Computed values

[DFT-PBE] Ag2 Ca1 Hf1 Sn4 (space group #123): volume per atom = 23.4 Å^3/atom
[r2SCAN+D4] Ga3 In1 S2 Se2 (space group #156): volume per atom = 24.4 Å^3/atom
[DFT-PBEsol] rutile NbO2 (space group P42/mnm): volume per atom = 11.6 Å^3/atom [observed: NbO2 (I41/a): volume 11.71 Å³/atom (diffraction)]
[DFT-PBEsol] Mg2 O3 Zn1 (space group #164), -1% axial strain in the [0001] direction: volume per atom = 9.4 Å^3/atom
[DFT-PBE] C2 Cd1 Hf4 Sn1 (space group #187): volume per atom = 17.7 Å^3/atom
[DFT (LDA)] B2 TiRu, at 3 GPa: volume per atom = 13.7 Å^3/atom [observed: TiRu (Pm-3m) at ambient pressure: volume 14.47 Å³/atom (diffraction)]
[DFT-r2SCAN] Ba2NaOsO6 (space group Fm-3m): volume per atom = 14.2 Å^3/atom [observed: volume 14.23 Å³/atom (diffraction)]
[DFT (LDA)] Re1 S2 Te2 V1 (space group #187): volume per atom = 18.6 Å^3/atom
[DFT-PBE] C5 Ta4 V1 (space group #12), at 3 GPa: volume per atom = 10.8 Å^3/atom
[DFT-PBE] S2 Se1 Zn3 (space group #8): volume per atom = 21.3 Å^3/atom
[MACE-MPA-0 (machine-learned potential)] Ge3 Sb2 Se3 Te3 (space group #12), +2.4% biaxial strain parallel to (001): volume per atom = 28.6 Å^3/atom
[CHGNet 0.3.0 (machine-learned potential)] ordered Sn₀.₅Si₀.₅O₂ (space group #88): volume per atom = 10.1 Å^3/atom